First-principles data

Compound	Symmetry	System	Theory	Remark	Result	experiment
Ni2Pd	P-6m2, #187	-	SevenNet-l3i5 (machine-learned potential)	-	lowest optical phonon frequency at Γ (imaginary shown as negative) 58.71 cm^-1	-
1T-HfS2	P-3m1	+0.8% biaxial strain in the (0001) plane	PBE+D3(BJ)	without LO-TO splitting	ω_max(Γ) 329 cm^-1	unstrained HfS2 (P-3m1): highest zone-centre phonon 336 cm⁻¹ (single crystal, Raman scattering)
2H-WSe2	P63/mmc	at 6 GPa	HSE06@PBE	-	theoretical energy gap 0.96 eV	WSe2 (layer-type, P63/mmc) at ambient pressure: band gap 1.2 eV
HfVO4	I4_1md, #109	-	PBEsol	doubtful: it includes the strain energy of another functional's geometry	heat of formation -2.99 eV/atom	-
SnBi2Sb2Te7	P-3m1	at 0.5 GPa	PBE+D3(BJ)	-	volume 31.9 Å3/atom	-
LuPdIn	P-62m	+2% biaxial strain in the (0001) plane, other dimensions held	r²SCAN+SOC	-	density of electronic states g(E) within roughly 0.2 eV on either side of the Fermi level 0.597 states/eV per atom	-
CuZr	Pm-3m	+2% biaxial strain in the (111) plane, other dimensions held	PBEsol	doubtful: the average over energy may be far from the value at the Fermi level itself, and can even change the other way	density of electronic states g(E) within roughly 0.2 eV on either side of the Fermi level 1.423 states/eV per atom	-
Ti4CoAlN2	P-6m2, #187	uniaxial strain ε = -1.5% along [0001]	r2SCAN	-	density of electronic states g(E) within roughly 0.2 eV on either side of the Fermi level 0.710 states/eV per atom; E_strain 2.695 meV/atom; uniaxial stress (tension positive) -4.439 GPa	-
GaN	P63/mmc	-	PBE	doubtful: it includes the strain energy of another functional's geometry	heat of formation 0.08 eV/atom	GaN (P63mc): formation enthalpy -160 kJ/mol (298 K, thermochemical tables)
VGeSi	P4mm, #99	-	PBEsol	-	heat of formation -0.36 eV/atom	-
BaTi2O5 (BT2)	C2, #5	-	r2SCAN	-	electron effective mass 1.07 mₑ	-
PdNi6AgIn4	Pmm2, #25	-	r2SCAN	-	density of electronic states g(E) within roughly 0.4 eV on either side of the Fermi level 0.694 states/eV per atom	-
VFeSb	F-43m, #216	-	MS2	-	harmonic average of the effective mass of holes over crystal directions 1.055 mₑ	-
B2 NiMn	Pm-3m	at 20 GPa	rSCAN	-	theoretical energy gap 0.00 eV	NiMn (L1_0, P4/mmm) at ambient pressure: band gap 0 eV (a metal, no gap)
LaYAl2O6	P-3m1, #164	-	MACE-MPA-0+D3(BJ) (machine-learned potential)	without LO-TO splitting	ω_max(Γ) 851 cm^-1	-
Sc3C2Cl	P-3m1, #164	-	PBEsol	-	elastic stiffness c33 184.9 GPa; elastic stiffness c44 53.92 GPa; Poisson's ratio (Voigt–Reuss–Hill average) 0.227; longitudinal sound velocity v_l (polycrystalline) 7.494 km s⁻¹; transverse elastic wave velocity in the polycrystal 4.455 km s⁻¹; Θ_D (elastic) 600.8 K	-
GaPb3	Fm-3m	-	PBEsol	-	heat of formation 0.09 eV/atom	-
PbBiGaTe4	I-4m2	-	AM05	doubtful: it includes the strain energy of another functional's geometry	heat of formation -0.07 eV/atom	-
InTaS2Se2	Pm, #6	biaxially strained by +0.5% in the (100) plane	PBE0	-	theoretical energy gap 1.31 eV	-
Zn2PI	-	isolated sheet	HSE06@PBE	-	theoretical energy gap 2.12 eV	-
LiIr	P-6m2, #187	-	PBE	-	volume 13.5 Å3/atom	volume 13.36 Å³/atom (diffraction)
ZnGeN2 (zinc germanium dinitride)	R3m, #160	-	HSE06	-	theoretical energy gap 0.33 eV	ZnGeN2 (Pna21): band gap 3.4 eV (direct)
AuCu2I3	P3m1	-	PBE	-	theoretical direct band gap 0.628 eV	-
LuNbO4 (lutetium orthoniobate)	P2_1, #4	-	HSE06	-	theoretical direct band gap 4.277 eV	-